At the PET-MAD-S 1.6 (machine-learned potential) level, trigonal Cd$_2$Hg$_4$STe$_5$ in P3m1 (uniaxially strained by +1.5% along [1-100]) (remark: without LO-TO splitting) shows an ω$_{max}$(Γ) of 256 1/cm.
At the r²SCAN level, tetragonal KLi$_2$SbS$_4$ in I-42m shows a hole conductivity effective mass (directional harmonic mean) of 5.067 m0 and a highest zone-center phonon frequency of the computed cell of 382.9 1/cm.
At the r²SCAN level, orthorhombic ordered Si$_{0.5}$Sn$_{0.5}$ in I2$_1$2$_1$2$_1$ shows a compression modulus of 64 GPa.
According to GGA-PBEsol, Pd2InSn in P4/mmm (on the lattice of Pd2InAl) (remark: doubtful) has an average v$_F$ of 8.021 10⁵ m/s and a bare c-axis plasma frequency ω$_p$,c of 6.896 eV.
According to r²SCAN, rhombohedral RbCd$_2$BO$_3$Br$_2$ in R32 has a mass per unit volume of 3.562 g cm⁻³, an average nearest-neighbour interatomic distance of 2.053 angstrom, a length of lattice vector a of 5.271 angstrom, a c lattice constant of 30.74 angstrom and a ⟨d⟩ from the Cd site to its 3 NNs of 2.172 angstrom.
At the HSE level, trigonal LiRuF$_6$ in P312 (+1% (11-20) biaxial strain) shows a cell volume per atom of 12.5 Å^3/atom.
According to r²SCAN, tetragonal TiCu$_3$S$_4$ in I-42m has a length of lattice vector a of 5.271 angstrom, a c lattice constant of 10.59 angstrom, a mass per unit volume of 4.140 g cm⁻³ and an average nearest-neighbour interatomic distance of 2.285 angstrom.
According to r2SCAN+D3(BJ), GeAsSe in Pnna (+3% biaxial strain in the (001) plane, other dimensions held) (remark: doubtful: two programs disagree under rVV10) has a strain energy of 14.76 meV per atom.
According to r²SCAN, orthorhombic MnW$_3$B$_8$ in Fmmm (remark: not the ground state) has a cell volume per atom of 8.7 Å^3/atom.
According to LAK, tetragonal Nb$_2$MoAu$_2$ in I4/mmm has a cell volume per atom of 18.1 Å^3/atom.
At the r²SCAN level, tetragonal Y$_6$Co$_4$NiPd in I4/mmm shows a mass per unit volume of 6.544 g cm⁻³, an average nearest-neighbour interatomic distance of 2.929 angstrom, a length of lattice vector a of 4.826 angstrom, a c lattice constant of 20.36 angstrom, a mean Ni–neighbor distance (8 nearest neighbors) of 2.973 angstrom and a mean Pd–neighbor distance (8 nearest neighbors) of 2.973 angstrom.
At the GGA-PBEsol level, tetragonal ordered Mo$_{0.5}$W$_{1.5}$Ta in P4/mmm shows a cell volume per atom of 16.2 Å^3/atom.
According to r²SCAN, orthorhombic Zr$_2$CoIr$_3$In$_2$ in C222 (+3% (010) biaxial strain) has a net spin moment of 0.17 μB per atom.
At the PET-OMat-S (machine-learned potential) level, cubic Cu$_3$GeN in Pm-3m shows a polycrystalline longitudinal sound velocity of 4.606 km/s, a S-wave velocity of the polycrystalline material of 1.776 km/s and a Θ$_D$ (elastic) of 257.3 K.
According to TM, Ti$_2$ZnN MAX phase (+1% (0001) biaxial strain) has a cell volume per atom of 13.1 Å^3/atom.
At the GGA-PBEsol level, RbTlTeSe4 in Cm (on the lattice of KTlTeSe4) shows a calculated smallest valence-to-conduction band gap at the same k-point of 0.647 eV.
According to GGA-PBEsol, tetragonal FeCu$_3$ in P4/mmm has a length of lattice vector a of 3.531 angstrom, a c lattice constant of 3.679 angstrom, a mass per unit volume of 8.925 g cm⁻³ and an average nearest-neighbour interatomic distance of 2.497 angstrom.
At the GGA-PBEsol level, orthorhombic CrGe$_2$ in Fmmm (remark: doubtful: it relaxed to a cell whose proportions differ from the given one's by over 8%) shows a DOS within ~0.4 eV of E$_F$ of 0.351 states/eV per atom and a highest zone-center phonon frequency of the computed cell of 293.9 1/cm.
According to optB86b-vdW, cubic TiNiCuAl in F-43m (+1% biaxial (001) strain at constant perpendicular cell length) has a calculated bandgap of 0.00 eV.
According to optPBE-vdW, rhombohedral Sc$_2$In$_2$O in R-3m has a formation energy per atom of -1.39 eV atom⁻¹.
According to PBEsol+D3(BJ), monoclinic ordered MgGeP$_{0.5}$Sb$_{1.5}$ in C2 has a formation energy per atom of -0.02 eV atom⁻¹.
According to LDA, rhombohedral CsKS in R-3m has a cell volume per atom of 35.6 Å^3/atom.
According to r2SCAN+D4, tetragonal ordered NaBeAs$_{0.25}$P$_{0.75}$ in I4mm has a calculated bandgap of 1.91 eV.
According to OFR2, FeB-type zirconium monosilicide has a cell volume per atom of 17.4 Å^3/atom. In the lab, it shows a volume of 17.41 Å³/atom (diffraction).